With r2SCAN, we obtain for HfAuAl (F-43m, No. 216) (+0.5% biaxial strain in the (001) plane) a strain energy per atom of 0.650 meV atom⁻¹ and a mean in-plane stress σ∥ (positive = tensile) of 1.035 GPa. Calculations on SnSi2 (I41/amd) with PBEsol (remark: without LO-TO splitting) yield a top zone-centre optical mode of 433 cm-1. Calculations on Ge2Si (I-4m2) with PBEsol (remark: doubtful: two programs disagree under PBEsol) yield a c-axis lattice thermal conductivity at 300 K of 40.09 W m-1 K-1. With PET-OMAD-S (machine-learned potential), we obtain for stannite-type Cu2ZnSnSe4 (-2.4% uniaxial strain along [110], other dimensions held) a strain energy per atom of 4.231 meV atom⁻¹ and an axial stress under uniaxial loading (tensile positive) of -2.548 GPa. Calculations on ZnHfN2 (R-3m, No. 166) with PBEsol yield a hole conductivity effective mass (directional harmonic mean) of 0.583 mₑ, a G_VRH of 56.34 GPa, an isotropic Young's modulus in the Voigt–Reuss–Hill (VRH) scheme of 155.3 GPa, a c11 of 456.6 GPa and a c12 of 139.4 GPa. Calculations on Al3PAs2 (Pmm2, No. 25) with PBEsol yield an E_form of -0.48 eV atom⁻¹. Calculations on rock-salt LaO (+3% biaxial strain in the (001) plane, other dimensions held) with PBEsol yield a ρλ perpendicular to the c-axis of 9.045 10⁻¹⁶ Ω m², a ρλ along the c-axis of 8.640 10⁻¹⁶ Ω m², a strain energy per atom of 28.88 meV atom⁻¹ and a mean in-plane stress σ∥ (positive = tensile) of 8.541 GPa. Calculations on Mg5CdS3Se3 (Pmm2) with PBEsol yield an E_form of -1.22 eV atom⁻¹. Calculations on ScIn2N3 (Cmc21, No. 36) with PBEsol yield a S-wave velocity of the polycrystalline material of 2.904 km/s and a θD from the mean sound velocity of 393.9 K. With LDA, we obtain for CsK2TlF4 (Cm) an E_form of -2.56 eV atom⁻¹. With PBEsol, we obtain for Ca2ThS4 (Cmmm) (-4.5% uniaxial strain along [001], other dimensions held) an εs of 11.7. As measured, KNbO3 (Amm2) has a static permittivity of 1000 (component relevant to r42). Calculations on KNbO3 (R-3, No. 148) with r2SCAN+D3(BJ) yield an εs of 11.3. Calculations on KNa2H3 (Immm, No. 71) with HSE06 yield a computed band-gap energy of 4.07 eV. Experimentally, MgWO4 (P2/c) has a refractive index of 2.0478 (at 633 nm, middle principal value, prism coupler). With HSE06+BSE, we obtain for wolframite-type MgWO4 (P2/c, No. 13) an EB of the lowest-lying direct exciton of 1.113 eV, a lowest bright exciton energy of 3.939 eV and a 589 nm refractive index with excitonic contributions included of 2.212. With PBEsol, we obtain for Zr2Al (I4/mcm) (+3% uniaxial strain along [100]) (remark: without LO-TO splitting) a top zone-centre optical mode of 396 cm-1. Experiment gives K2S2O5 (P21/m) a volume of 17.50 Å³/atom (diffraction). With HSE06, we obtain for K2S2O5 (P21/m, No. 11) an atomic volume of 18.2 Å³/atom.